Computed values

Q: What does LDA give for SnCaF6 [Fm-3m, no. 225] (4 GPa)?
A: The atomic volume is 17.1 Å³ per atom.

Q: What does PBEsol give for wolframite TaInO4 (uniaxial strain ∥ [010]: +1%, transverse dimensions constant)?
A: The lowest optical-branch frequency at the BZ center (negative for an imaginary mode) is 103.5 cm^-1, the average high-frequency dielectric constant is 4.964 and the isotropically averaged refractive index n(λ → ∞) is 2.228.

Q: What does LAK give for CsZnSb [P-6m2]?
A: The atomic volume is 38.3 Å³ per atom.

Task: estimate the HSE06 result for SnCoFe2 [F-43m, no. 216].
Answer: calculated E_g 0.00 eV

Q: What does HSE06 give for Cu3SrBaO5 [Amm2, no. 38]?
A: The atomic volume is 14.1 Å³ per atom.

Task: estimate the PET-MAD-S 1.6 (machine-learned potential) result for Na3LiI4 [I-42m, no. 121].
Answer: C11 12.85 GPa, C12 12.38 GPa, C13 12.52 GPa, C33 12.46 GPa, C44 1.45 GPa and frequency of the highest optical mode at Γ in the computed cell 274.1 cm^-1

Task: estimate the r2SCAN result for Li3ClI2 [Imm2] (+1.5% biaxial strain in the (001) plane).
Answer: atomic volume 28.5 Å³ per atom

Task: estimate the MS-PBEl result for Ga3SbNAs3 [Pmm2].
Answer: density of states within about 0.2 eV of the Fermi energy 0.436 states/eV per atom

Q: What does HSE06 give for WZ InP?
A: The calculated lowest direct bandgap is 1.450 eV.
Experimentally, InP (P63mc) has a band gap of 1.42 eV (nanostructure, 300 K, photoluminescence).

Q: What does vdW-DF-cx give for In2Mg2NaBa [P-3m1, no. 164] (at the lattice parameters of BaCaMg2In2)?
A: The density of states within about 0.2 eV of the Fermi energy is 0.685 states/eV per atom.

Task: estimate the r2SCAN result for KCo2P2 [I4/mmm].
Answer: density of states within about 0.2 eV of the Fermi energy 0.415 states/eV per atom

Task: estimate the DSH result for Ba4N2HI [R-3m, no. 166].
Answer: calculated lowest direct bandgap 2.809 eV

Task: estimate the PET-OMat-S (machine-learned potential) result for Pt3Ti3GeSi2 [Imm2, no. 44].
Answer: E_form -0.93 eV atom⁻¹

Q: What does LDA give for PbSnGe3Si3 [Pm, no. 6] ((001) in-plane biaxial strain of +1.6%)?
A: The lowest optical-branch frequency at the BZ center (negative for an imaginary mode) is 46.05 cm^-1.

Q: What does PBEsol give for SnY4La2SiC2 [I4/mmm, no. 139]?
A: The polycrystalline transverse sound velocity is 3.132 km s⁻¹ and the θ_D from elastic constants is 359.1 K.

Q: What does MACE-MPA-0 (machine-learned potential) give for Ag2ZnSiSe2S2 [C2]?
A: The E_form is -0.44 eV atom⁻¹.

Q: What does LDA give for Pb4Fe2RuIrSr2 [C222, no. 21]?
A: The density of states within about 0.2 eV of the Fermi energy is 1.107 states/eV per atom, the spin polarization near E_F is -55.72 % and the maximum local spin moment is 2.231 μB.

Task: estimate the r2SCAN result for HfCs2Cl4Br2 [C2/m, no. 12] (+3% equibiaxial strain in (100), other strain components zero).
Answer: mean NN distance 2.786 Å, shortest Br–neighbor distance in the first coordination shell 2.631 Å and longest Br–neighbour distance in the first coordination sphere 2.631 Å

Q: What does MACE-MPA-0+D3(BJ) (machine-learned potential) give for ScAcTeO6 [P312, no. 149] (under uniaxial strain of +2% in the [0001] direction)?
A: The lowest optical-branch frequency at the BZ center (negative for an imaginary mode) is 101.3 cm^-1.

Task: estimate the r2SCAN result for Ni2RuY3 [P4/mmm, no. 123] (at the lattice parameters of Y3RuAu2).
Answer: density of states within about 0.2 eV of the Fermi energy 0.588 states/eV per atom, intraband plasma frequency ω_p (isotropic average) 4.217 eV, bare in-plane plasma frequency ω_p,ab 3.698 eV, unscreened plasma frequency along c 5.098 eV, product of resistivity and electron mean free path, averaged over directions 14.59 10⁻¹⁶ Ω m² and ab-plane ρ × λ 18.08 10⁻¹⁶ Ω m²

Q: What does LDA (VWN) give for BaSrSnGe [Amm2]?
A: The density of states within about 0.2 eV of the Fermi energy is 0.379 states/eV per atom and the mean carrier speed at the Fermi energy is 4.008 10⁵ m/s.

Q: What does PBEsol give for HgAg2I4 [P-42m, no. 111]?
A: The atomic volume is 36.2 Å³ per atom.
In experiments on it, the volume is 36.41 Å³/atom (diffraction).

Task: estimate the PET-MAD-S 1.6 (machine-learned potential) result for InCs2P [Amm2, no. 38].
Answer: G_H 8.19 GPa, Young's modulus (Voigt–Reuss–Hill average) 21.26 GPa, Poisson's ratio (Voigt–Reuss–Hill average) 0.298, longitudinal sound velocity v_l (polycrystalline) 2.599 km s⁻¹, polycrystalline transverse sound velocity 1.394 km s⁻¹ and θ_D from elastic constants 134.9 K

Q: What does PBEsol+DMFT give for TiAuAg2 [I4/mmm]?
A: The largest long-lived d-shell local moment in the paramagnetic state is 0.697 μB, the largest equal-time local magnetic moment of any d shell is 1.793 μB and the QP mass enhancement is 1.587.

Q: What does r2SCANh give for MgCdTe2 [P-4m2]?
A: The calculated E_g is 2.51 eV.

Task: estimate the PBEsol result for Mg2SeTe [R3m, no. 160].
Answer: lowest optical-branch frequency at the BZ center (negative for an imaginary mode) 44.11 cm^-1, average high-frequency dielectric constant 5.309 and isotropically averaged refractive index n(λ → ∞) 2.304

Task: estimate the rigid-ion Morse (force field) result for Zn5MgO6 [P31m, no. 157].
Answer: G_H 37.54 GPa, Young's modulus (Voigt–Reuss–Hill average) 103.7 GPa, frequency of the highest optical mode at Γ in the computed cell 653.2 cm^-1, energy relative to the composition-weighted average of ZnO and MgO in their P63mc forms -0.404 meV atom⁻¹, Poisson's ratio (Voigt–Reuss–Hill average) 0.381 and longitudinal sound velocity v_l (polycrystalline) 6.071 km s⁻¹

Q: What does SCAN give for AlScN2 [P4/mmm, no. 123] ((001) in-plane biaxial strain of -2.4%)?
A: The calculated E_g is 1.02 eV.

Task: estimate the PBEsol result for Ni4Nb4SiGe3 [I4mm, no. 107] (under uniaxial strain of +1.5% in the [110] direction).
Answer: lowest optical-branch frequency at the BZ center (negative for an imaginary mode) 108.3 cm^-1

Q: What does r2SCAN give for V4NbZr [F-43m, no. 216]?
A: The atomic volume is 15.7 Å³ per atom.

Task: estimate the HSE06 result for Ir3Cr [Pm-3m, no. 221] (under uniaxial strain of +3% in the [111] direction) (remark: doubtful).
Answer: density of states within about 0.2 eV of the Fermi energy 0.512 states/eV per atom, spin polarization near E_F 39.11 % and maximum local spin moment 2.965 μB

Q: What does PBEsol give for LiHF [C2/m]?
A: The E_form is -1.94 eV atom⁻¹.